Ag$_2$CuPd$_6$V$_3$ (space group Cmmm) by DFT-LDA (remark: doubtful: it includes the strain energy of another functional's geometry) → ΔH$_{mix}$ relative to VPd$_2$Ag (P4/mmm) and VPd$_2$Cu (P4/mmm) 11.64 meV per atom
MgAs2O6 (space group P-31m), (11-20) surface, 4.8 Å film by HSE → calculated E$_g$^dir 3.983 eV
Sn$_8$Au$_2$Pd$_3$Ag (space group Pm) by PET-MAD-S 1.6 (machine-learned potential) → ΔE$_f$ -0.24 eV atom⁻¹
Mn2FeCo, (11-20) film, about 7 Å thick, with Ni for the outermost Mn by GGA-PBEsol (remark: doubtful) → net magnetization 0.83 μ_B/atom
CoLaPO (space group P4/nmm) by HSE → net magnetization 0.16 μ_B/atom; vs lab value: net moment = 0.0825 μB/atom (at 2 K, from Arrott plots of the magnetisation, on a powder)
Mo$_2$W$_3$Nb$_4$ (space group P-3m1), (10-10) slab, 15.6 Å thick layer by r2SCAN+SOC → density of electronic states g(E) within roughly 0.2 eV on either side of the Fermi level 0.734 states/eV per atom
D024 Pt$_3$Ti by r2SCAN-L → density of electronic states g(E) within roughly 0.4 eV on either side of the Fermi level 0.565 states/eV per atom
Ti2WMn3 (space group P4/mmm), neutral Mn-on-Ti antisite, 24-atom cell, from the pure elements by PET-OMat-S (machine-learned potential) → energy of formation 0.86 eV
NiPd$_5$GeSi$_2$ (space group Amm2) by HSE → calculated VBM–CBM gap 0.00 eV
Ba2CuWO6 (space group I4/mmm), neutral F interstitial, 30-atom cell by HISS → calculated HOMO-LUMO gap 0.228 eV, cell spin magnetic moment 2 μ_B, maximum atom-resolved spin moment 0.823 μ_B
Co$_3$ZrSc$_2$ (space group P4/mmm), (101) slab, 11.8 Å thick layer by r2SCAN+rVV10 → net magnetization 0.25 μ_B/atom
YLaO$_3$ (space group R-3) by r²SCAN → modulus of rigidity (Hill average) 49.25 GPa, VRH-averaged elastic modulus E 130.7 GPa, single-crystal elastic constant C11 231.4 GPa, single-crystal elastic constant C12 124.8 GPa, single-crystal elastic constant C13 84.01 GPa, single-crystal elastic constant C33 140.6 GPa
NiPd$_4$Fe$_4$ (space group I4/mmm), (001) slab, 7.2 Å thick layer by r2SCAN+rVV10 → calculated VBM–CBM gap 0.00 eV
Ag2HgSiS2Se2 (space group C2), Sb substituting for Se, 1 in 8 by r²SCAN → calculated HOMO-LUMO gap 0.000 eV
CuAgPS$_4$ (space group I-4), As at the P position (AsP), substituted fraction x = 1/5 by GGA-PBEsol → density of electronic states g(E) within roughly 0.4 eV on either side of the Fermi level 0.585 states/eV per atom
KHS (space group R3m) by DD-RSH-CAM → calculated maximum gap around the Fermi energy 6.248 eV, calculated HOMO-LUMO gap 6.248 eV
Cd3Zn2S2Te3 (space group R3m), (11-20) surface, 8.5 Å film by DFT-LDA → calculated E$_g$^dir 1.461 eV
Y4Ir2Pd (space group R-3m), Zr substituting for Y (7-fold site), 1 in 16 by r2SCAN+SOC → substitution energy 0.22 eV
Ti4Cu2O (space group Fd-3m), Li substituting for Cu, 1 in 8 by r²SCAN → density of electronic states g(E) within roughly 0.4 eV on either side of the Fermi level 0.652 states/eV per atom, spin polarisation near the Fermi level -16.49 %, cell spin magnetic moment 7.079 μ_B, maximum atom-resolved spin moment 0.468 μ_B
CuRbC$_2$ (space group P4$_2$/mmc), Ge at the C position (GeC), substituted fraction x = 1/16 by vdW-DF2 (remark: doubtful: it includes the strain energy of another functional's geometry) → substitution energy 2.54 eV
NbScGe (space group I4/mmm), (001) slab, 7.4 Å thick layer by GGA-PBEsol → density of electronic states g(E) within roughly 0.2 eV on either side of the Fermi level 0.641 states/eV per atom
PdNb$_2$Si$_2$ (space group P4/mbm) by PET-MAD-S 1.6 (machine-learned potential) → lowest zone-center optical phonon frequency (negative if imaginary) 111.0 1/cm
Al$_2$Cu$_4$HfCa (space group P-6m2) by GGA-PBEsol → density of electronic states g(E) within roughly 0.4 eV on either side of the Fermi level 0.445 states/eV per atom
W$_2$NbZrN$_4$ (space group P-6m2) by r²SCAN → a 2.943 Å, lattice parameter c 11.39 Å